Within HSE06, CuAlBr2Cl2 (C2) is found to have a theoretical smallest valence-to-conduction band separation at the same k-point of 4.40 eV and a theoretical E_g (with SOC) of 4.36 eV. Experimentally, CuAlBr2Cl2 (alloy, P-42c) has an optical gap of 4.39 eV (diffuse reflectance onset).

SrCa2Rh3O8 (R3m) was studied in HSE06, where its theoretical smallest valence-to-conduction band separation at the same k-point equals 0.14 eV.

Within r2SCAN+rVV10, C15H18N2O2 (P1) is found to have a theoretical smallest valence-to-conduction band separation at the same k-point of 2.87 eV.

Ba3Lu2OsO9 (P-3m1) was studied in HSE06, where its theoretical smallest valence-to-conduction band separation at the same k-point equals 1.14 eV.

Within HSE06, C6H4BF3N2Se (P-1) is found to have a theoretical smallest valence-to-conduction band separation at the same k-point of 2.80 eV and a theoretical E_g (with SOC) of 2.69 eV.

Ba2ZnAs2 (Ibam) was studied in HSE06, where its theoretical smallest valence-to-conduction band separation at the same k-point equals 1.33 eV and its theoretical E_g (with SOC) equals 1.11 eV.

BiAlO3 (I4/mcm) was studied in HSE06, where its theoretical smallest valence-to-conduction band separation at the same k-point equals 2.71 eV, its theoretical E_g (with SOC) equals 2.19 eV and its theoretical smallest direct gap including spin–orbit coupling (SOC) equals 2.23 eV.

strontium aluminate (P6122) was studied in HSE06, where its theoretical smallest valence-to-conduction band separation at the same k-point equals 5.67 eV and its theoretical E_g (with SOC) equals 5.67 eV. In experiments on SrAl2O4 (P21), the optical gap is 6.5 eV (onset of fundamental absorption in VUV spectra).

CaPb2SnS4 (P2/m) was studied in HSE06, where its theoretical smallest valence-to-conduction band separation at the same k-point equals 0.48 eV, its theoretical E_g (with SOC) equals 0.06 eV and its theoretical smallest direct gap including spin–orbit coupling (SOC) equals 0.12 eV.

Within HSE06, RbLiReBr6 (P-31c) is found to have a theoretical smallest valence-to-conduction band separation at the same k-point of 2.85 eV.

Within HSE06, K3La2PmTe6 (C2/m) (remark: 4f levels left out) is found to have a theoretical smallest valence-to-conduction band separation at the same k-point of 2.52 eV, a theoretical E_g (with SOC) of 1.83 eV and a theoretical smallest direct gap including spin–orbit coupling (SOC) of 2.40 eV.

BaSm2S4 (Pnma) was studied in HSE06 (remark: 4f levels left out), where its theoretical smallest valence-to-conduction band separation at the same k-point equals 2.55 eV.

RbBiVI6 (P312) was studied in HSE06, where its theoretical smallest valence-to-conduction band separation at the same k-point equals 3.04 eV and its theoretical E_g (with SOC) equals 2.09 eV.

Within HSE06, MnVO3-I is found to have a theoretical smallest valence-to-conduction band separation at the same k-point of 2.70 eV.

Within HSE06, silicon diselenide (P21/c) is found to have a theoretical smallest valence-to-conduction band separation at the same k-point of 3.25 eV and a theoretical E_g (with SOC) of 3.24 eV. In experiments on SiSe2 (phase not stated), the band gap is 2.4 eV.

Within r2SCAN+rVV10, FrCeAuSe3 (Cmcm) is found to have a theoretical smallest valence-to-conduction band separation at the same k-point of 0.72 eV, a theoretical E_g (with SOC) of 0.56 eV and a theoretical smallest direct gap including spin–orbit coupling (SOC) of 0.62 eV.

Bi3Al5O12 (Ia-3d) was studied in HSE06, where its theoretical smallest valence-to-conduction band separation at the same k-point equals 4.59 eV, its theoretical E_g (with SOC) equals 3.81 eV and its theoretical smallest direct gap including spin–orbit coupling (SOC) equals 3.98 eV.

Within HSE06, Tl2Ag5F12 (P-1) is found to have a theoretical smallest valence-to-conduction band separation at the same k-point of 1.83 eV and a theoretical E_g (with SOC) of 1.76 eV.

C6H4ClIO (P21/c) was studied in HSE06, where its theoretical smallest valence-to-conduction band separation at the same k-point equals 4.31 eV, its theoretical E_g (with SOC) equals 4.25 eV and its theoretical smallest direct gap including spin–orbit coupling (SOC) equals 4.27 eV.

Sr3YFeO6 (R-3c) was studied in HSE06, where its theoretical smallest valence-to-conduction band separation at the same k-point equals 3.42 eV.

Within HSE06, KZnPd2F8 (P-1) is found to have a theoretical smallest valence-to-conduction band separation at the same k-point of 0.65 eV.

Within HSE06, protactinium tetrachloride (I41/a) is found to have a theoretical smallest valence-to-conduction band separation at the same k-point of 2.87 eV.

Within HSE06, Ni2VBO6 (Pnma) is found to have a theoretical smallest valence-to-conduction band separation at the same k-point of 3.00 eV.

Within HSE06, MnV4S8 (F-43m) is found to have a theoretical smallest valence-to-conduction band separation at the same k-point of 1.30 eV.

Within HSE06, FeTiSbO6 (P42nm) is found to have a theoretical smallest valence-to-conduction band separation at the same k-point of 3.15 eV and a theoretical E_g (with SOC) of 3.15 eV.

Within GW (G0W0@r2SCAN), antimony trisulfide (P21/m) is found to have a theoretical smallest valence-to-conduction band separation at the same k-point of 1.59 eV, a quasiparticle weight at the valence band maximum of 0.75, a quasiparticle weight at the conduction band minimum of 0.78, a theoretical E_g (with SOC) of 1.42 eV and a theoretical smallest direct gap including spin–orbit coupling (SOC) of 1.50 eV. In experiments on Sb2S3 (Pnma), the smallest direct gap is 1.72 eV (single crystal, direct, optical absorption). In experiments on Sb2S3 (stibnite, Pnma), the band gap is 1.72 eV.

Within HSE06, rubidium silicide (I41/acd) is found to have a theoretical smallest valence-to-conduction band separation at the same k-point of 1.95 eV and a theoretical E_g (with SOC) of 1.73 eV.

Within HSE06, Eu(OH)Cl (P63mc) is found to have a theoretical smallest valence-to-conduction band separation at the same k-point of 2.61 eV.

Within HSE06, Mg2ZnWN4 (I-42m) is found to have a theoretical smallest valence-to-conduction band separation at the same k-point of 3.72 eV, a theoretical E_g (with SOC) of 3.21 eV and a theoretical smallest direct gap including spin–orbit coupling (SOC) of 3.62 eV.

K3Li2PtF9 (P-3m1) was studied in HSE06, where its theoretical smallest valence-to-conduction band separation at the same k-point equals 4.87 eV, its theoretical E_g (with SOC) equals 4.67 eV and its theoretical smallest direct gap including spin–orbit coupling (SOC) equals 4.68 eV.

Within r2SCAN, yttrium oxysulfate (C2/c) is found to have a theoretical smallest valence-to-conduction band separation at the same k-point of 5.96 eV.

Within HSE06, C17H18N2OS (P-1) is found to have a theoretical smallest valence-to-conduction band separation at the same k-point of 3.84 eV and a theoretical E_g (with SOC) of 3.83 eV.